DFT results

compound	symmetry	system	theory	remark	result	expt.
pyrite-type PtSb2	-	-	AM05	-	compression modulus 120 GPa	-
AlB2-type TiB2	P6/mmm, hexagonal	-	AM05	-	mean atomic volume 8.3 Å^3/atom	volume = 8.59 Å³/atom (diffraction)
iridarsenite (IrAs2)	-	-	DFT-LDA	-	unit-cell parameter a 6.024 Å; unit cell dimension b 6.041 Å; unit cell dimension c 6.135 Å; lattice parameter β 113.14 °	a = 6.055, b = 6.072, c = 6.159 Å (powder, on the paper's own axes)
Cr5Si3	I4/mcm	-	rev-vdW-DF2	-	ΔEf -0.28 eV/atom	formation enthalpy = -211.4 kJ/mol (tetragonal)
C15 NdPt2	-	-	vdW-DF2	-	unit-cell parameter a 8.052 Å	a = 7.694 Å (C15 Cu2Mg type)
PbCu2O2	C2/c, monoclinic	-	vdW-DF3-opt2	-	ΔEf -0.80 eV/atom	-
Mn3Sn	P63/mmc, hexagonal	-	r²SCANh	-	ΔEf -0.05 eV/atom	-
rock-salt CaTe	-	-	r²SCAN+rVV10	-	theoretical band gap 1.88 eV	optical gap = 4.1 eV
CrAs	Pnma	-	optB86b-vdW	in its own antiferromagnetic order	total magnetic moment per atom 0.00 μB/atom	CrAs (zincblende, F-43m): saturation moment per atom = 1.5 μB (film, 300 K, epitaxial on GaAs(001), field in plane, SQUID magnetometry)
AuCu3-type YPd3	-	single point on the r2SCAN geometry	RPA	-	ΔEf -0.92 eV/atom	formation enthalpy = -316 kJ/mol, or -0.8188 eV/atom (direct synthesis calorimetry)
filled skutterudite LaFe4Sb12	-	-	PBE0	-	unit-cell parameter a 9.237 Å	a = 9.139 Å (filled skutterudite)
HfMo2	Fd-3m	-	r2SCAN meta-GGA	-	ΔEf -0.17 eV/atom	formation enthalpy = -19.2 kJ/mol (powder, high-temperature direct synthesis calorimetry)
BiCuOSe	P4/nmm, tetragonal	-	r²SCAN0	-	compression modulus 93 GPa	bulk modulus = 83 GPa (powder, synchrotron XRD in diamond anvil cell)
zircon-type YCrO4	-	-	vdW-DF2	-	local spin moment on Cr 0.76 μB	-
marcasite FeTe2	Pnnm	on the r2SCAN structure	B3LYP	-	theoretical band gap 1.51 eV	band gap = 0.92 eV (marcasite, polycrystal, thermal gap, from data above 600 K)
defect chalcopyrite CdIn2Te4	I-4	-	DFT (PBE)	-	ΔEf -0.38 eV/atom	-
beta-Ag8SnSe6	-	-	DFT (PBEsol)	-	ΔEf -0.11 eV/atom	formation enthalpy = -320 kJ/mol (from the EMF of concentration cells)
V6O13	C2/m, monoclinic	-	r²SCANh	-	total magnetic moment per atom 0.21 μB/atom	-
K2CrO4	Pnma	-	DFT-LDA	the highest polar mode's	zone-centre transverse optical phonon frequency 987 cm⁻¹	-
rock-salt EuO	-	-	revPBE+D3	-	isotropic shear modulus 66.1 GPa; isotropic Young's modulus 162 GPa; isotropic Poisson's ratio 0.229; elastic constant C11 217 GPa; elastic constant C12 41.2 GPa; elastic constant C13 41.2 GPa	C11 = 192 GPa (78 K), C12 = 42.5 GPa (78 K)
ZrS3	P21/m, monoclinic	-	SCAN	-	theoretical band gap 1.50 eV	optical gap = 2.17 eV (monoclinic, single crystal, optical transmission)
monoclinic NiWO4	-	-	r²SCAN+U, harmonic	without LO-TO splitting	ω_max(Γ) 893 cm⁻¹	highest zone-centre phonon = 887 cm⁻¹ (powder, Raman scattering)
spinel CdCr2S4	Fd-3m	-	LAK	-	theoretical band gap 1.74 eV	optical gap = 1.57 eV (optical absorption edge at room temperature)
cubic Laves phase HfCo2	-	-	BLYP	-	local spin moment on Hf 0.11 μB; local spin moment on Co 0.68 μB	-